DFT results

We ran HSE12 on rhombohedral Bi (-1.6% biaxial strain in the (11-20) plane) and found that its V/N is 35.3 Å3/atom. In the lab, unstrained Bi (R-3m) shows a volume of 34.99 Å³/atom (4 K, diffraction).

When InGa2Al2P5 in Cm is calculated with r²SCAN, the V/N is 21.4 Å3/atom.

When hexagonal C2 Se1 Sn1 V4 in P-6m2 is calculated with r²SCAN, the V/N is 12.8 Å3/atom.

When orthorhombic Al1 B1 P2 in Pmn21 is calculated with r²SCAN, the V/N is 15.8 Å3/atom.

When RbMgTlF4 in I4mm (+2.4% biaxial strain in the (001) plane) is calculated with GGA-PBEsol, the V/N is 16.7 Å3/atom.

When orthorhombic Be2 N3 P1 in Cmc21 is calculated with r²SCAN, the V/N is 7.8 Å3/atom.

When monoclinic Ga1 I2 in C2/m is calculated with HSE06+D3(BJ), the V/N is 38.9 Å3/atom. Measurements on Ga1 I2 (R3c) find a volume of 39.97 Å³/atom (diffraction).

When α-SnS in Pnma is calculated with LAK, the V/N is 28.8 Å3/atom. In experiments on SnS (Pnma), the volume is 24.54 Å³/atom (diffraction).

We ran HSE06 on tetragonal In1 Zn1 Zr2 in P4/mmm and found that its V/N is 20.1 Å3/atom.

We ran LDA on tetragonal Bi1 In2 P1 in I-42d and found that its V/N is 30.1 Å3/atom.

When monoclinic Br4 In1 Na2 Tl1 in P2/m is calculated with r²SCAN, the V/N is 31.3 Å3/atom.

We ran r²SCAN on In3GaP3Sb in Cm and found that its V/N is 26.4 Å3/atom.